1. cubic thorium monoselenide (Fm-3m), without spin polarization: r2SCAN shear modulus 29.3 GPa, Young's modulus 80.4 GPa
2. monoclinic HgAg2P2 (C2/m): r²SCAN+rVV10 shear modulus 16.5 GPa, Young's modulus 46.3 GPa
3. tetragonal Mg2Sm3N5S2 (P4/nmm): r²SCAN+rVV10 shear modulus 34 GPa, Young's modulus 82 GPa
4. monoclinic CuLuS2 (P21/c): r2SCAN shear modulus 46.3 GPa, Young's modulus 119 GPa
5. cubic ZnCu4Ti (F-43m): r2SCAN shear modulus 71 GPa, Young's modulus 183 GPa
6. LiLa2HO3 (Immm): r2SCAN shear modulus 80 GPa, Young's modulus 199 GPa
7. monoclinic chromium monogermanide (C2/m): r2SCAN shear modulus 80.6 GPa, Young's modulus 180 GPa
8. cubic Rh3EuB (Pm-3m): PBE shear modulus 69 GPa, Young's modulus 182 GPa
9. cubic Ni2TiMg (Fm-3m): r2SCAN shear modulus 56 GPa, Young's modulus 149 GPa
10. cubic perovskite NbEuO3: r2SCAN shear modulus 81.6 GPa, Young's modulus 215 GPa
11. tetragonal Mg2BaGe2 (I4/mmm): r2SCAN shear modulus 40.5 GPa, Young's modulus 95 GPa
12. LuNi5 (P6/mmm): r2SCAN shear modulus 83.5 GPa, Young's modulus 216 GPa
13. Bi2Te3 (P-3m1): r²SCAN+rVV10 shear modulus 14 GPa, Young's modulus 35 GPa [lab value: Bi2Te3 (R-3m): shear modulus = 18 GPa (polycrystal, 300 K, resonant ultrasound), Young's modulus = 47 GPa (polycrystal, 300 K, resonant ultrasound)]
14. rhombohedral sodium thioantimonate(III) (R3m): PBE shear modulus 6 GPa, Young's modulus 17 GPa
15. orthorhombic BeNiB (Pnma), without spin polarization: r2SCAN shear modulus 93 GPa, Young's modulus 240 GPa
16. C15b Ni4MgY: r2SCAN shear modulus 63 GPa, Young's modulus 163 GPa
17. hexagonal Li7B2 (P-6m2): r2SCAN shear modulus 15 GPa, Young's modulus 37 GPa
18. hexagonal SnNaN (P63mc): r2SCAN shear modulus 36.4 GPa, Young's modulus 90.8 GPa
19. orthorhombic Mo2TiC2 (Pbcn): r2SCAN shear modulus 151 GPa, Young's modulus 380 GPa
20. cubic Pd2MgGd (Fm-3m): PBE shear modulus 18.8 GPa, Young's modulus 52 GPa
21. monoclinic Mo3NaO6 (P21/m): r²SCAN+rVV10 shear modulus 55 GPa, Young's modulus 137 GPa
22. hexagonal Hg2La (P6/mmm): r2SCAN shear modulus 24 GPa, Young's modulus 64 GPa
23. tetragonal Ni2LiAs2 (I4/mmm): r2SCAN shear modulus 22 GPa, Young's modulus 60 GPa
24. monoclinic Ag3RbSe2 (C2/m): r²SCAN+rVV10 shear modulus 14 GPa, Young's modulus 38 GPa